{"formula": "GaAlN2", "sg": "No. 156", "xc": "PBE+D3(BJ)", "average volume per atom [Å^3/atom]": 11}
{"formula": "HgCd7S6Te2", "sg": "No. 156", "case": "+2% biaxial strain parallel to (0001)", "xc": "Stillinger-Weber (force field)", "average volume per atom [Å^3/atom]": 28}
{"formula": "rock-salt NbC", "sg": "Fm-3m", "xc": "rev-vdW-DF2", "average volume per atom [Å^3/atom]": 11, "lab value": "volume = 11.16 Å³/atom (diffraction)"}
{"formula": "wurtzite GaN", "sg": "P63mc", "case": "+3% biaxial strain in the (0001) plane", "xc": "DFT-PBEsol", "unit cell dimension a [angstrom]": 3.277, "c [angstrom]": 5.110, "theoretical density [g/cm³]": 5.851, "average nearest-neighbour interatomic distance [angstrom]": 1.960, "min. Ga–1NN distance [angstrom]": 1.960, "maximum distance from Ga to its first-shell neighbors [angstrom]": 1.983, "lab value": "unstrained GaN (P63mc): density = 6.1 g/cm³ (298 K); unstrained GaN (hexagonal, P63mc): a = 3.189, c = 5.186 Å"}